First-principles data

compound; space group; system; method; remark; result; lab value
monoclinic ordered Sn₁.₅Ge₁.₅N₄; #6; -3% biaxial strain in the (001) plane; GGA-PBEsol; doubtful; harmonic mean of the directional hole effective masses 1.929 m0; -
hexagonal SbTe₂V₂; #194; -; HSE; -; calculated band gap 0.00 eV; -
tetragonal O₈Ti₃V; #115; at 7.5 GPa; GGA-PBEsol; -; magnetic moment per atom 0.08 μB per atom; -
TiPt2IrSi4; Pm; -; r2SCAN+rVV10; doubtful: it includes the strain energy of another functional's geometry; E_f -0.65 eV/atom; -
tetragonal BaPt₂S₃; #92; -; HSE06@PBE; -; calculated E_g (direct) 2.316 eV; -
MgGeN2; P3m1; -; GGA-PBEsol; without LO-TO splitting; maximum zone-center phonon frequency (no LO-TO splitting) 817 cm⁻¹; -
hexagonal Se₄SnW; #187; +2.4% biaxial strain in the (0001) plane, other dimensions held; rev-vdW-DF2; -; "N(E) within ~0.2 eV of E_F 0.291 states/eV per atom; average in-plane stress (tensile positive) 3.193 GPa"; -
monoclinic Br₄Si; #14; -1.5% uniaxial strain along [001]; r2SCAN+D3(BJ); -; electron effective mass m* 0.73 m0; -
SnGe3; P3m1; -1.2% uniaxial strain along [0001]; GFN1-xTB (tight binding); -; "E_strain 1.045 meV per atom; uniaxial stress σ (positive in tension) -1.118 GPa"; -
monoclinic LuO₆Sc₂Y; #6; -; GGA-PBE; -; harmonic mean of the directional hole effective masses 0.928 m0; -
hexagonal CdS; #194; at 3 GPa; GGA-PBE; doubtful; ε_s 28.5; CdS (P63mc) at ambient pressure: static permittivity = 8.7 (300 K)
wurtzite GaAs; P63mc; -; r²SCAN; -; "elastic modulus C33 165.5 GPa; elastic modulus C44 38.03 GPa; Voigt-Reuss-Hill Poisson ratio ν_VRH 0.241; Vickers hardness (empirical model) 7.019 GPa; isotropic aggregate V_P 5.093 km/s; transverse wave speed c_T in a polycrystalline solid 2.977 km/s"; GaAs (F-43m): Poisson's ratio = 0.244 (isotropic average of measured elastic constants), Knoop hardness = 750 kgf/mm² (300 K), longitudinal speed of sound = 5.2 km/s (293 K), transverse speed of sound = 3.35 km/s (single crystal, 300 K, piezoelectrically active shear mode)
monoclinic ordered K₃Ta₀.₅Nb₀.₅O₈; #5; -1% biaxial strain in the (001) plane; GGA-PBE; doubtful; harmonic mean of the directional hole effective masses 4.211 m0; -
orthorhombic ordered HfGe₀.₅Si₀.₅O₄; #35; +3.6% shear strain between [001] and [100]; r²SCAN; -; calculated E_g (direct) 3.437 eV; -
tetragonal AlCoNbNi; #99; -; GGA-PBEsol; doubtful: it includes the strain energy of another functional's geometry; E_f -0.39 eV/atom; -
cubic CsF₆In₂Mo; #225; -; r²SCAN; -; "ρ 4.354 g/cm3; mean NN distance 2.383 Å; lattice constant a 9.558 Å; average nearest-neighbor distance at the 6-coordinate Cs site 2.737 Å"; -